Calculations on gillespite (FeBaSi4O10) with BLYP, Reuss's bound, as under hydrostatic pressure yield a bulk elastic modulus of 74 GPa. In experiments on FeBaSi4O10 (P4/ncc), the bulk modulus is 62 GPa (gillespite I (tetragonal), single crystal, isothermal, static compression).

Calculations on InVO4 (space group Cmcm) with r2SCAN0 yield a bulk elastic modulus of 96 GPa. Experimentally, it has a bulk modulus of 69 GPa (powder, synchrotron X-ray diffraction in a diamond-anvil cell).